Task: estimate the DFT (r2SCAN) result for Zr2PdNi (space group P4/mmm) (remark: doubtful: it includes the strain energy of another functional's geometry).
Answer: formation enthalpy -0.46 eV atom⁻¹

Q: What does PET-OMAD-S (machine-learned potential) give for defect chalcopyrite zinc indium telluride (+1% biaxial strain in the (001) plane)?
A: The strain energy per atom is 0.857 meV/atom and the average in-plane stress (tensile positive) is 0.417 GPa.

Task: estimate the DFT-PBE result for ScMoGa2 (space group Pmm2) (remark: doubtful: it includes the strain energy of another functional's geometry).
Answer: formation enthalpy -0.17 eV atom⁻¹

Task: estimate the PBE0 result for monoclinic GeSiO₄ (space group No. 4) (on the lattice of SnSiO4).
Answer: theoretical VBM–CBM gap 6.74 eV

Task: estimate the PET-MAD-S 1.6 (machine-learned potential) result for tetragonal Hf₂Rh (space group No. 140).
Answer: lowest zone-center optical phonon frequency (negative if imaginary) 67.45 cm^-1

Task: estimate the PET-OMat-S (machine-learned potential) result for FeCoNi2 (space group R3m) (at 1.5 GPa).
Answer: volume per atom 11.1 A^3/atom

Q: What does DFT-PBEsol give for trigonal Y₂AlBN₄ (space group No. 156) (at 8 GPa)?
A: The theoretical smallest valence-to-conduction band gap at the same k-point is 1.968 eV.

Task: estimate the PET-OMAD-S (machine-learned potential) result for a two-dimensional (2D) nanosheet of molybdenum disulphide (MoS₂) (+1.6% biaxial strain in its plane) (remark: without LO-TO splitting).
Answer: highest optical phonon frequency at Γ 454 cm^-1

Q: What does PET-OMAD-S+D3(BJ) (machine-learned potential) give for monoclinic Hf₃TiS₈ (space group No. 10)?
A: The incompressibility is 48 GPa.

Task: estimate the hybrid DFT (HSE06) result for monoclinic LuScSi₂O₇ (space group No. 5) (-2.25% uniaxial strain along [100]).
Answer: theoretical smallest valence-to-conduction band gap at the same k-point 6.739 eV

Task: estimate the PBE0@PBE result for rhombohedral CdZnSn₂O₆ (space group No. 146) (+1.5% biaxial strain in the (10-10) plane).
Answer: theoretical smallest valence-to-conduction band gap at the same k-point 3.760 eV

Task: estimate the DFT-PBEsol result for hexagonal Sn₃Si₃P₈ (space group No. 174) (at 1 GPa).
Answer: lattice parameter along the a axis 10.09 Å, unit-cell edge length c 3.841 Å, crystallographic density D_x 3.375 g/cc and mean distance to the closest neighbouring atom 2.324 Å

Q: What does DFT-PBEsol give for CdZnO2 (space group P3m1) (at 5 GPa)?
A: The volume per atom is 13.3 A^3/atom.

Q: What does DFT-PBEsol give for hexagonal Ta₂Al₃C₄ (space group No. 194) (at 5 GPa)?
A: The DOS within ~0.4 eV of E_F is 0.138 states/eV per atom.

Q: What does DFT-PBEsol give for orthorhombic silicon carbide (SiC) (space group No. 38) (+1% biaxial strain in the (001) plane) (remark: without LO-TO splitting)?
A: The highest optical phonon frequency at Γ is 874 cm^-1.
Measurements on unstrained SiC (3C (zinc blende), F-43m) find a highest zone-centre phonon of 797.5 cm⁻¹ (292 K, FTIR reflectance).

Q: What does DFT-PBE give for trigonal ScGe₂GaTe₅ (space group No. 156) (on the lattice of ScGe2SbTe5)?
A: The DOS within ~0.2 eV of E_F is 0.373 states/eV per atom.

Q: What does DFT-PBE give for orthorhombic GaAlN₂ (space group No. 31)?
A: The formation enthalpy is -0.91 eV atom⁻¹.

Task: estimate the DFT-PBEsol result for monoclinic titanium orthosilicate (TiSiO₄) (space group No. 5) (-1% biaxial strain in the (001) plane).
Answer: lattice parameter along the a axis 5.537 Å, b-axis length 9.589 Å, unit-cell edge length c 9.069 Å, crystallographic density D_x 1.931 g/cc, mean distance to the closest neighbouring atom 1.664 Å and shortest O nearest-neighbour distance 1.613 Å

Task: estimate the DFT-PBEsol result for trigonal PbSbAsO₆ (space group No. 163) (+1.2% biaxial strain in the (0001) plane).
Answer: strain perpendicular to the (0001) plane -1.264 %

Task: estimate the HSE06+D3(BJ)-ATM result for tetragonal potassium tetrafluoroaluminate (KAlF₄) (space group No. 119) (+3% shear strain between [100] and [001]).
Answer: theoretical smallest valence-to-conduction band gap at the same k-point 8.614 eV

Q: What does MACE-MPA-0 (machine-learned potential) give for tetragonal indium vanadate (InVO₄) (space group No. 88) (+1.5% uniaxial strain along [110])?
A: The strain energy per atom is 0.417 meV/atom and the uniaxial normal stress (compression negative) is 0.837 GPa.

Task: estimate the r2SCAN+rVV10 result for Ga5AlN6 (space group R3) (-1.6% biaxial strain in the (0001) plane).
Answer: hole effective mass m_h* harmonically averaged over directions 0.545 m_e, strain energy per atom 8.695 meV/atom and average in-plane stress (tensile positive) -7.756 GPa

Q: What does DFT (r2SCAN) give for a two-dimensional (2D) nanosheet of FeCoTe₂ (+0.75% biaxial strain in its plane) (remark: doubtful)?
A: The work function φ is 4.08 eV.

Q: What does WC give for tetragonal Sr₂HfPbO₆ (space group No. 87)?
A: The formation enthalpy is -2.77 eV atom⁻¹.

Q: What does DFT-PBE give for orthorhombic Zr₂CrFe₃ (space group No. 38)?
A: The formation enthalpy is -0.20 eV atom⁻¹.

Task: estimate the PBE+D3(BJ) result for trigonal Ga₄TeSe₂S (space group No. 156) (-1.2% biaxial strain in the (0001) plane) (remark: without LO-TO splitting).
Answer: highest optical phonon frequency at Γ 318 cm^-1

Q: What does DFT-PBEsol give for monoclinic hafnium titanate (HfTiO₄) (space group No. 7) (-1.6% biaxial strain in the (001) plane)?
A: The lowest zone-center optical phonon frequency (negative if imaginary) is 127.1 cm^-1.

Task: estimate the PBE+D3(BJ) result for monoclinic HfPtS₄ (space group No. 10) (-2% uniaxial strain along [100]).
Answer: strain energy per atom 1.119 meV/atom and uniaxial normal stress (compression negative) -0.836 GPa

Task: estimate the AM05 result for tetragonal TaVS₅ (space group No. 107) (remark: doubtful: it includes the strain energy of another functional's geometry).
Answer: formation enthalpy -0.42 eV atom⁻¹

Q: What does DFT-PBE give for In3AlP2Sb2 (space group Amm2)?
A: The Debye temperature from elastic constants is 247.7 K.

Task: estimate the r2SCAN+rVV10 result for Sn2S3Se (space group P3m1) (remark: doubtful: it includes the strain energy of another functional's geometry).
Answer: formation enthalpy -0.55 eV atom⁻¹

Task: estimate the SevenNet-0+D3(BJ) (machine-learned potential) result for rhombohedral ZrRuN₂ (space group No. 166) (-3% uniaxial strain along [11-20]) (remark: without LO-TO splitting).
Answer: highest optical phonon frequency at Γ 433 cm^-1